{"formula": "NiPdCoFe", "sg": "Pmmm", "xc": "r2SCAN", "net spin moment [μB per atom]": 1.5, "expt.": "Fe0.25Co0.25Ni0.25Pd0.25 (alloy, Fm-3m): saturation moment per atom 1.478 μB (magnetization isotherm at 50 K)"}